DFT results

formula  space group  theory  volume after relaxation with a machine learning potential [Å^3/atom]  formation energy ΔEf with structures relaxed and evaluated by a machine-learned interatomic potential [eV per atom]  formation energy with respect to competing phases, with relaxations and energies from the same ML interatomic potential [meV atom⁻¹]  expt.
Ir2Zn3Sn2  P63/mmc  the learned potential PET-MAD, at its own relaxed structure and not DFT's  17.34  -0.165  144  -
CuVN2  R-3m  the learned potential PET-OMATPES, at its own relaxed structure and not DFT's  10.41  -0.386  280  -
Ba2Sr2BeO5  P21/m  the learned potential PET-MAD, at its own relaxed structure and not DFT's  20.29  -2.820  123  -
YHfSbO5  P21/c  the learned potential PET-MAD, at its own relaxed structure and not DFT's  12.91  -3.008  126  -
Pt2P  Pna21  the learned potential PET-MAD, at its own relaxed structure and not DFT's  16.09  -0.397  81  -
Ag2AlBO4  P-1  the learned potential PET-MAD, at its own relaxed structure and not DFT's  12.49  -1.849  88  -
W5Ge3  I4/mcm  the learned potential PET-MAD, at its own relaxed structure and not DFT's  15.07  0.215  215  -
Bi2S3  P21  the learned potential PET-MAD, at its own relaxed structure and not DFT's  29.22  -0.316  114  Bi2S3 (Pnma): volume = 24.91 Å³/atom (diffraction); Bi2S3 (bismuthinite, Pnma): formation enthalpy = -143.1 kJ/mol
GaTa3N6  Cm  the learned potential PET-MAD, at its own relaxed structure and not DFT's  12.31  -0.956  189  -
Cu2Ni2O5  Pna21  the learned potential PET-OMATPES, at its own relaxed structure and not DFT's  9.70  -0.894  51  -
digallium selenide  P-1  the learned potential PET-MAD, at its own relaxed structure and not DFT's  23.68  -0.420  44  -
SrZr2O5  C2/m  the learned potential PET-MAD, at its own relaxed structure and not DFT's  14.76  -3.562  105  -